Computed values

In$_{4}$AlP$_{4}$Sb (Imm2, No. 44) was studied in GGA-PBEsol (remark: doubtful: the gap is so narrow that the bands may be inverted), where its hole mass (harmonic mean over directions) equals 0.108 m_e. Within rev-vdW-DF2, Ta$_{2}$NiIrPt$_{2}$Zn$_{2}$ (C222, No. 21) (-0.8% biaxial strain parallel to (001)) is found to have a calculated band gap of 0.00 eV. Cd$_{6}$TeS$_{4}$Se (Cm, No. 8) was studied in HSE, where its calculated smallest direct gap equals 1.870 eV. Within PBEsol+DMFT, geikielite (magnesium titanate) is found to have a largest lasting moment of a d shell in the paramagnet of 0.020 μB and a largest instantaneous moment of a d shell of 1.169 μB. PCl3 (P63) (at 1.5 GPa) was studied in HSE06+D3, where its calculated band gap equals 4.90 eV. LaNdRh$_{4}$Pt$_{6}$ (Immm, No. 71) was studied in HSE, where its calculated band gap equals 0.00 eV. Within GGA-PBEsol, AgCu$_{5}$ (P4/mmm, No. 123) (at a pressure of 20 GPa) (remark: without LO-TO splitting) is found to have a highest zone-center phonon frequency of 308 cm-1. Within PBEsol+SOC, LaYHgZn (F-43m, No. 216) is found to have a volume of 25.2 Å³/atom. Within GGA-PBEsol, D022 VNi$_{3}$ (I4/mmm, No. 139) (+3.38% [100]/[001] shear strain) is found to have a density of states within about 0.2 eV of the Fermi level of 0.662 states/eV per atom, a mean Fermi velocity of 2.730 10⁵ m/s, an energy relative to the unstrained cell of 5.977 meV/atom and a shear stress of 5.249 GPa. Within vdW-DF2, Sc4Al3N7 (R-3m) (remark: doubtful: it includes the strain energy of another functional's geometry) is found to have a formation energy of -1.60 eV/atom. Within WC, WCr$_{5}$ (Cmmm, No. 65) (remark: doubtful: the run may have ended in a false, metastable or unconverged electronic or spin state) is found to have a net magnetic moment of 0.00 μB/atom. BaAuGe (P6$_{3}$/mmc, No. 194) was studied in HSE, where its density of states within about 0.2 eV of the Fermi level equals 0.735 states/eV per atom. Within GGA-PBEsol, TaInS2 (P-6m2) is found to have a density of states within about 0.2 eV of the Fermi level of 0.320 states/eV per atom, a mean Fermi velocity of 5.044 10⁵ m/s, a Drude plasma energy (mean over directions) of 3.502 eV, a Drude plasma energy (in the basal plane) of 3.741 eV, a Drude plasma energy (along c) of 2.967 eV and a resistivity times mean free path, ρλ (mean over directions) of 23.10 10⁻¹⁶ Ω m². Within r²SCAN, CsMgInBr2Cl4 (C2) is found to have a volume of 34.1 Å³/atom. LaRu2GeP (I4mm) (on the lattice of SrRu2GeP) was studied in r²SCAN, where its density of states within about 0.2 eV of the Fermi level equals 0.446 states/eV per atom, its Drude plasma energy (mean over directions) equals 3.797 eV, its Drude plasma energy (in the basal plane) equals 3.073 eV, its Drude plasma energy (along c) equals 4.936 eV, its resistivity times mean free path, ρλ (mean over directions) equals 17.78 10⁻¹⁶ Ω m² and its resistivity times mean free path, ρλ (in the basal plane) equals 24.22 10⁻¹⁶ Ω m². ScPdGe (P-62m, No. 189) (with the lattice vectors of TiPdGe) was studied in HSE, where its calculated band gap equals 0.00 eV. Experiment gives unstrained ScPdGe (P-62m) a band gap of 0 eV (a metal, no gap). Sn$_{3}$SSe$_{5}$ (P3m1, No. 156) was studied in LDA (remark: doubtful: it includes the strain energy of another functional's geometry), where its formation energy equals -0.35 eV/atom. Within vdW-DF3-opt2, Si$_{7}$C (Cm, No. 8) is found to have a volume of 17.5 Å³/atom. Hf$_{2}$ZrGa$_{3}$Al$_{6}$ (Fmmm, No. 69) (at a pressure of 6 GPa) was studied in PET-OMat-S (machine-learned potential) (remark: without LO-TO splitting), where its highest zone-center phonon frequency equals 349 cm-1. Within LDA, Tl2PtBr4Cl2 (I4/mmm) (remark: doubtful: it includes the strain energy of another functional's geometry) is found to have a formation energy of -0.85 eV/atom. Within GGA-PBEsol, orthorhombic InGaAl3As5 (Imm2, #44) is found to have a volume of 23.8 Å³/atom. Within optB88-vdW, scheelite calcium tungstate is found to have a volume of 13.2 Å³/atom. When CaWO4 (I41/a) is measured, the volume is 13.03 Å³/atom (diffraction). Within LDA, Tl2SnPbSe3 (Cm) is found to have a volume of 27.9 Å³/atom. Within GGA-PBEsol, InGaAl2N3As (Cm) is found to have a lowest optical phonon at the zone centre (negative if imaginary) of 118.7 cm⁻¹. Sc$_{3}$AlN$_{4}$ (Cmmm, No. 65) (under biaxial strain of -1.5% in the (001) plane, other dimensions fixed) was studied in r²SCAN, where its energy relative to the unstrained cell equals 9.077 meV/atom and its mean in-plane stress, positive in tension equals -8.877 GPa. cadmium metastannate (CdSnO$_{3}$) (P2$_{1}$/m, No. 11) was studied in r²SCAN+D3(BJ) (remark: doubtful), where its hole mass (harmonic mean over directions) equals 1.027 m_e. Within evGW0@r²SCAN, ZrTiGe$_{2}$O$_{8}$ (Immm, No. 71) is found to have a calculated band gap of 3.51 eV. BaAl$_{2}$As$_{2}$ (R-3m, No. 166) was studied in LDA, where its density of states within about 0.2 eV of the Fermi level equals 0.101 states/eV per atom. Within r²SCAN+D3(BJ), CsZnBiBr$_{6}$ (P312, No. 149) (remark: doubtful) is found to have a mean electron effective mass of 1.04 m_e. Within r²SCAN, Zr$_{3}$In (P6$_{3}$/mmc, No. 194) is found to have a volume of 22.5 Å³/atom. Experiment gives Zr3In (Pm-3m) a volume of 22.18 Å³/atom (diffraction). Within PET-OMat-S (machine-learned potential), ScTi$_{5}$W$_{2}$Zn$_{4}$ (I4/mmm, No. 139) is found to have a lowest optical phonon at the zone centre (negative if imaginary) of 79.00 cm⁻¹. Within r²SCAN, SnHfSi$_{2}$O$_{8}$ (Cmm2, No. 35) (remark: without LO-TO splitting) is found to have a highest zone-center phonon frequency of 885 cm-1.